Simulation summary

Hf3Zr2C2 [P3m1] was studied in r²SCAN, where its net magnetic moment equals 0.00 μB per atom.
Within r²SCAN, LT-LiCoO₂ is found to have an electronic permittivity by r2SCAN of 6.08.
monoclinic Nb$_5$C$_4$N [C2/m] was studied in r²SCAN, where its resistivity at 300 K of a square wire 8 nm wide in r2SCAN equals 45.5 μΩ cm.
hexagonal Al$_8$Ti$_5$B$_{26}$ [P6/mmm] was studied in r²SCAN, where its net magnetic moment equals 0.00 μB per atom.
orthorhombic ThCuKS$_3$ [Cmcm] was studied in r2SCAN+rVV10, where its highest vibration at Γ, without the longitudinal shift equals 341 cm⁻¹.
AgThNTe [P4/nmm] was studied in r2SCANh, where its computed least direct gap equals 2.19 eV, its density equals 9.03 g/cm³ and its energy above competing phases equals -7 meV/atom.
triclinic Ti$_2$O$_3$ [P$\bar{1}$] was studied in r2SCAN+U, where its volume equals 10.8 Å³ per atom. Measurements on Ti2O3 (R-3c) find a volume of 10.53 Å³/atom (diffraction).
Within r²SCAN, monoclinic Ti$_5$Li$_2$N$_7$ [C2/m] is found to have a formation energy of -1.68 eV per atom.
monoclinic SiOF$_6$ [Cm] was studied in r2SCAN+rVV10, where its volume equals 13.8 Å³ per atom.
Li3Ta2NbIr3Ga3 [P3m1] was studied in r2SCAN+rVV10, where its formation energy equals -0.65 eV per atom.
calcite-type AlBO3 [R-3c] was studied in HSE06+D3, where its volume equals 7.8 Å³ per atom. As measured, it has a volume of 7.91 Å³/atom (diffraction).
TiMnO$_3$-II was studied in r2SCAN+U, at 0 K, by one route, where its spontaneous polarisation equals 89.2 μC/cm².
monoclinic Tb$_5$PbTe$_5$ [C2/m] was studied in r2SCAN+rVV10, where its formation energy equals -1.53 eV per atom.
tetragonal Be$_{15}$ZnO$_{16}$ [P$\bar{4}$m2] (temperature: 300) was studied in r²SCAN, where its mean lattice thermal conductivity with one isotope of each element at 300 K by the Boltzmann equation in r2SCAN equals 181.93 W/(m K), its share of the heat-carrying phonons' scattering that is by four-phonon collisions at 300 K by the Boltzmann equation in r2SCAN equals 4.0 % and its free path beyond which half of the heat is carried at 300 K by the Boltzmann equation in r2SCAN equals 85.9 nm.
Within r²SCAN, tetragonal In$_4$AgSe$_5$ [I4/m] is found to have a volume of 23.9 Å³ per atom.
rhombohedral Cr$_2$PtNiO$_6$ [R3] was studied in r2SCAN+U (remark: the magnetic order is undecided), where its largest atomic moment equals 2.39 μB, its magnetisation equals 0.23 T and its lead of parallel spins over the best other order equals -24 meV per magnetic atom.